Compound & Space group & System & Functional & Remark & Result & lab value \\
\hline
ordered ZnTe0.5S0.25Se0.25 & Amm2 & - & Stillinger-Weber (force field) & - & volume per atom 25 Å3/atom & - \\
SrFe2HfO6 & R3 & Va_{Sr}^0, supercell size: 40 atoms & DFT-PBE & - & net spin magnetization integrated over the cell 2.001 Bohr magnetons; max. atomic spin moment m_s 3.738 Bohr magnetons & - \\
GaP & R-3m & As_{P}, (0001)-oriented, in-plane biaxial strain of +0.75%, 1 of 14 sites doped & DFT-PBEsol & - & substitutional energy 0.2 eV & - \\
Cs2TiCl3Br3 & R3m & - & DFT-HSE06 & - & calculated direct gap E_g,dir 2.942 eV & - \\
Hf3S4 & C2/m & - & DFT-PBE & - & average DOS within approximately ±0.2 eV of the Fermi level 0.349 states/eV per atom & - \\
Sn3Te2 & P2_1/m & (010) surface, d_slab = 4.0 Å & DFT-PBEsol & - & ionisation energy 4.7 eV & - \\
Sr2CaMgC4O12 & Pm & - & DFT-r2SCAN & - & calculated density 3.402 g/cm^3; average nearest-neighbour interatomic distance 1.508 angstrom; lattice parameter along the a axis 6.455 angstrom; cell parameter along the b axis 5.091 angstrom; cell parameter along the c axis 7.129 angstrom; β (conventional cell) 91.76 ° & - \\
GaAl3O6 & R-3 & (11-20) surface, 7.3 Å film & DFT-PBEsol & - & average nearest-neighbour interatomic distance 1.812 angstrom; slab thickness between the outermost nuclei 6.696 angstrom; minimum nearest-neighbour distance 1.703 angstrom & - \\
Mg2Ge3O8 & C2/m & - & MACE-MPA-0+D3(BJ) (machine-learned potential) & - & formation energy -2.2 eV/atom & - \\
MgHf2O5 & Cmcm & (001) surface, d_slab = 10.5 Å & PW91 & - & ionisation energy 5.5 eV & - \\
Pb6Sn4SeS3Te6 & C2 & - & DFT-PBE & doubtful: it includes the strain energy of another functional's geometry & Pb3Sn2Se2Te3–Pb3Sn2S2Te3 mixing energy (Imm2 endmembers as reference) 0.535 meV atom⁻¹ & - \\
TaNb5N6 & P-6 & - & DFT-PBEsol & - & TaN–NbN mixing energy (P-62m endmembers as reference) -2.460 meV atom⁻¹ & - \\
Ga3AsN2 & Cmc2_1 & Va_{Ga}^0 (3-fold site), supercell size: 36 atoms & DFT-r2SCAN & - & net spin magnetization integrated over the cell 1 Bohr magnetons; max. atomic spin moment m_s 0.352 Bohr magnetons & - \\
monoclinic GaAlO3 & C2/m & (100) surface, d_slab = 11.7 Å & DFT (LDA) & - & ionisation energy 7.1 eV & - \\
θ-Al2Cu & I4/mcm & (101) surface, 3.8 Å film & WC & - & calculated band gap E_g 0.0 eV & bulk Al2Cu (Al2Cu type, I4/mcm): band gap 0 eV (a metal, no gap) \\
orthorhombic Ca2Ge & - & (010) surface, d_slab = 4.8 Å & DFT-r2SCAN & - & average nearest-neighbour interatomic distance 2.877 angstrom; slab thickness between the outermost nuclei 2.582 angstrom; minimum nearest-neighbour distance 2.876 angstrom & - \\
WMo2 & P-3m1 & (10-10) surface, d_slab = 15.3 Å & DFT-PBE & - & average DOS within approximately ±0.2 eV of the Fermi level 0.623 states/eV per atom & - \\
Sn2GeSe6 & C2/m & sheet, 2 layers & DFT-HSE06 & - & ionisation energy 6.3 eV & - \\
ordered Si0.5Ge0.5O2 & Cmmm & Ga_{Ge}, 12.5% Ga doping, -2.25% biaxial strain in the (001) plane ({001} in the parent tetragonal cell) & DFT-PBEsol & - & lattice parameter along the a axis 5.926 angstrom; cell parameter along the b axis 5.991 angstrom; cell parameter along the c axis 2.831 angstrom; average of the 6 shortest interatomic distances from the doping site 1.913 angstrom; change in cell volume per atom 0.222 % & - \\
ordered Hf0.5Ti0.5 & C2/m & - & WC & - & calculated band gap E_g 0.0 eV & - \\
monoclinic KO3Cl & - & - & DFT-PBEsol & - & calculated band gap E_g 5.4 eV & band gap 8.0 eV (reflection and photoemission yield spectra) \\
ordered Al0.75Ga0.25As0.75Sb0.25 & Pm & - & DFT-PBEsol & - & bulk modulus K 66 GPa & - \\
Au3CuSn4 & P-3m1 & As_{Sn} (next to 3 Au and 3 Cu), sublattice concentration 1/16 & PBE+D3(BJ) & doubtful: it includes the strain energy of another functional's geometry & substitutional energy 0.6 eV & - \\
MgFeClBr3 & - & 2D form & DFT-PBEsol & - & max. atomic spin moment m_s 3.454 Bohr magnetons & - \\